Within hybrid DFT (HSE06), YScO4 in Cm (at 6 GPa) is found to have a computed minimum direct band gap of 5.736 eV. Within DFT (PBEsol), K4SeTe in R-3m is found to have a volume per atom of 40.4 A^3/atom. Within DFT (r2SCAN), MgGeAs<sub>2</sub> in Pna2<sub>1</sub>, no. 33 is found to have a volume per atom of 24.7 A^3/atom. Within PET-OMat-S (machine-learned potential), Mg<sub>2</sub>Au<sub>4</sub>SeS<sub>7</sub> in P1, no. 1 is found to have a formation energy of -0.38 eV/atom. Cs<sub>3</sub>TlF<sub>4</sub> in R3m, no. 160 (+1% biaxial strain in the (0001) plane) was studied in hybrid DFT (HSE06), where its strain perpendicular to the (0001) plane equals -1.034 %. Sr<sub>2</sub>BeAs<sub>2</sub> in Cmc2<sub>1</sub>, no. 36 was studied in PET-OMat-S (machine-learned potential), where its volume per atom equals 27.0 A^3/atom. Within DFT (PBEsol), YPdAgGe2 in I-4m2 is found to have a C33 of 183.9 GPa, a C44 of 49.21 GPa, a Poisson's ratio (Voigt–Reuss–Hill average) of 0.332, a longitudinal wave velocity of the polycrystalline aggregate of 4.614 km/s, a speed of sound (shear waves, polycrystal) of 2.316 km/s and a Debye temperature from elastic constants of 293.3 K. Within r²SCAN+SOC, Ag<sub>4</sub>SnSb in P4/mmm, no. 123 (+1% biaxial strain in the (110) plane) is found to have a volume per atom of 20.5 A^3/atom. stannite-type Cu₂HgSnTe₄ was studied in AM05, where its formation energy equals -0.14 eV/atom. Within SCAN, rock-salt GaP in Fm-3m, no. 225 (remark: doubtful: it includes the strain energy of another functional's geometry) is found to have an E − E<sub>ZB</sub> of 473.3 meV atom⁻¹. Mg<sub>2</sub>C<sub>3</sub> in C2/m, no. 12 was studied in DFT (LDA), where its volume per atom equals 10.5 A^3/atom. Ta3Pd in Pm-3n was studied in hybrid DFT (HSE06), where its lowest zone-centre optic mode frequency (negative when imaginary) equals 70.69 cm⁻¹. HfZr<sub>3</sub>In<sub>2</sub> in P-3m1, no. 164 was studied in hybrid DFT (HSE06) (remark: without LO-TO splitting), where its ω<sub>max</sub>(Γ) equals 211 cm⁻¹. TiSn<sub>3</sub>Se<sub>8</sub> in P2/m, no. 10 (+3.6% uniaxial strain along [100]) was studied in rVV10, where its lowest zone-centre optic mode frequency (negative when imaginary) equals -64.88 cm⁻¹. In<sub>2</sub>Ga<sub>2</sub>S<sub>3</sub>Se in R3m, no. 160 (-1% biaxial strain in the (0001) plane) was studied in optB88-vdW, where its elastic strain energy equals 1.060 meV atom⁻¹ and its direction-averaged in-plane stress σ<sub>ip</sub> (positive for tension) equals -0.936 GPa. Within DFT (r2SCAN), CoRu<sub>3</sub>Sn<sub>8</sub> in P422, no. 89 is found to have a theoretical density of 9.444 g cm⁻³, an average distance from each atom to its closest neighbor of 2.762 Å, a cell length a of 6.384 Å, a c-axis length of 5.660 Å and an average Ru-site bond length (10 nearest neighbors) of 2.791 Å. CsRb<sub>3</sub>Sr<sub>2</sub>Ca<sub>2</sub>As<sub>4</sub> in Fmm2, no. 42 (at 0.5 GPa) was studied in LMBJ, where its computed band gap equals 2.30 eV. Within DFT (r2SCAN), MgSnS<sub>2</sub> in P3m1, no. 156 is found to have a formation energy of -0.97 eV/atom. D022 TaNi3 in I4/mmm (-1.2% biaxial strain in the (100) plane) was studied in DFT (r2SCAN), where its electronic density of states near the Fermi level (within about 0.2 eV) equals 0.364 states/eV per atom, its average v<sub>F</sub> equals 4.543 10⁵ m/s, its elastic strain energy equals 3.354 meV atom⁻¹ and its direction-averaged in-plane stress σ<sub>ip</sub> (positive for tension) equals -3.798 GPa. Within AM05, ScZn2GaAl in Imm2 (on the lattice of LaZn2GaAl) is found to have a computed band gap of 0.00 eV. Within DFT (r2SCAN), NiSbSe in Pmn21 (on the lattice of CuSbSe) is found to have a room-temperature resistivity of 29.5 micro-ohm cm. CaAg<sub>2</sub>Se<sub>2</sub> in P-3m1, no. 164 was studied in DFT (PBEsol), where its C13 equals 42.53 GPa, its C33 equals 89.50 GPa, its C44 equals 25.54 GPa, its Poisson's ratio (Voigt–Reuss–Hill average) equals 0.324, its longitudinal wave velocity of the polycrystalline aggregate equals 3.879 km/s and its speed of sound (shear waves, polycrystal) equals 1.978 km/s. Within Stillinger-Weber (force field), CdHgSeTe in R3m, no. 160 (+2% biaxial strain in the (0001) plane) (remark: without LO-TO splitting) is found to have an ω<sub>max</sub>(Γ) of 233 cm⁻¹. La<sub>2</sub>O<sub>2</sub>Te in P-3m1, no. 164 was studied in DFT (r2SCAN), where its hole effective mass m<sub>h</sub>* harmonically averaged over directions equals 0.576 m_e, its Voigt–Reuss–Hill shear modulus equals 45.88 GPa, its E<sub>Hill</sub> equals 116.7 GPa, its C11 equals 132.4 GPa and its C12 equals 55.40 GPa. RuAl2 in Cmcm was studied in DFT (PBEsol), where its bulk modulus equals 176 GPa. Within BEEF-vdW, L12 CrPt3 in Pm-3m (+1.5% biaxial strain in the (001) plane) is found to have an electronic density of states near the Fermi level (within about 0.2 eV) of 1.396 states/eV per atom, an average v<sub>F</sub> of 2.698 10⁵ m/s, a spin polarization P close to the Fermi level of 53.60 %, a largest single-site spin moment (m<sub>max</sub>) of 2.939 μ_B, an elastic strain energy of 4.995 meV atom⁻¹ and a direction-averaged in-plane stress σ<sub>ip</sub> (positive for tension) of 3.331 GPa. Experimentally, unstrained CrPt3 (Pm-3m) has an ordered moment of 2.22 μB (for Cr, 300 K, ordered alloy). Within rVV10, SeOF<sub>2</sub> in P2<sub>1</sub>/m, no. 11 (at 2 GPa) (remark: without LO-TO splitting) is found to have an ω<sub>max</sub>(Γ) of 964 cm⁻¹. Within vdW-DF-cx, Ba6SrCa2Zn3 in Cmm2 (+3% biaxial strain in the (001) plane) is found to have an electronic density of states near the Fermi level (within about 0.4 eV) of 1.234 states/eV per atom. γ-SrRh<sub>2</sub>As<sub>2</sub> was studied in PET-OMAD-S (machine-learned potential), where its formation energy equals -0.80 eV/atom. Within DFT (r2SCAN), Sc<sub>4</sub>NbV<sub>3</sub>Si<sub>4</sub> in I-42m, no. 121 is found to have a volume per atom of 17.1 A^3/atom. Within hybrid DFT (HSE06), RbInMo<sub>2</sub>O<sub>8</sub> in P-3m1, no. 164 is found to have a volume per atom of 19.3 A^3/atom. Experimentally, it has a volume of 18.62 Å³/atom (diffraction). Within DFT (r2SCAN), Ca6ZrSe8 in Fm-3m (-2.4% biaxial strain in the (111) plane) is found to have a cell length a of 11.66 Å, a theoretical density of 4.042 g cm⁻³, an average distance from each atom to its closest neighbor of 2.823 Å, a shortest Zr nearest-neighbour distance of 2.727 Å, a longest Zr–neighbour distance in the first coordination sphere of 2.727 Å and a strain perpendicular to the (111) plane of 1.702 %.